When orthorhombic GdFeO3 is calculated with r2SCAN+U, the computed lowest direct bandgap is 2.69 eV. As measured, it has a band gap of 2.21 eV (powder, UV-vis absorption).

We ran r2SCAN+rVV10 on cubic Ba2AuBi6 (Fm-3m, cubic) and found that its computed bandgap is 0.0 eV.

When monoclinic NaYNiRuO6 (Pc, monoclinic) is calculated with r2SCAN+U, the V/N is 11 Å^3/atom.

We ran r2SCAN on triclinic Dy2CuGe4O12 (P-1, triclinic) and found that its V/N is 13 Å^3/atom. Experiment gives it a volume of 13.24 Å³/atom (diffraction).

We ran r2SCAN+rVV10 on orthorhombic CsSb (P212121, orthorhombic) and found that its shear modulus μ is 5 GPa and its elastic modulus is 14 GPa.

When monoclinic Bi2InS4Cl (C2/m, monoclinic) is calculated with r2SCAN+rVV10, the mass density is 6.22 g/cc, the energy above the lowest-energy combination of other phases is -18 meV atom⁻¹ and the crystal binding energy relative to isolated atoms is 3.37 eV/atom.

When rhombohedral Zr3N3SF (R-3m, rhombohedral) is calculated with r2SCAN+rVV10, the sliding barrier ΔE_slide is 51.48 meV/Å^2 and the interlayer slip barrier (harder-to-shear interface if there are two) is 51.48 meV/Å^2.

When orthorhombic KAuO2 (Pmmm, orthorhombic) is calculated with PBE, the net spin moment is 0.0 μ_B/atom.

When monoclinic LaCrMoO6 (C2/c, monoclinic) is calculated with r2SCAN+U, the mass density is 5.57 g/cc.

When tetragonal Ti2FeAl (P4/mmm, tetragonal) is calculated with PBE, the computed bandgap is 0.0 eV.

When monoclinic Ba2SrZr2O7 (Cc, monoclinic) is calculated with r2SCAN, the net spin moment is 0.0 μ_B/atom.

We ran r2SCAN linear response on tetragonal CsTcP (P4/nmm, tetragonal) and found that its linear-response magnon bandwidth W is 219 meV and its θCW (linear response) is 167 K.

We ran r2SCAN on cubic KBiS2 (Fd-3m, cubic) and found that its computed bandgap is 1.9 eV. Experimentally, KBiS2 (R-3m) has a band gap of 1.55 eV (powder, diffuse reflectance).

We ran r2SCAN+U on MnV2O5 (P-1) and found that its computed bandgap is 0.5 eV.

We ran PBE on CsPd2F5 (Imma) and found that its net spin moment is 0.0 μ_B/atom.

We ran r2SCAN+rVV10 on tetragonal ordered Cs0.5Rb0.5CrCl3 (P4/mmm, tetragonal) and found that its V/N is 25 Å^3/atom.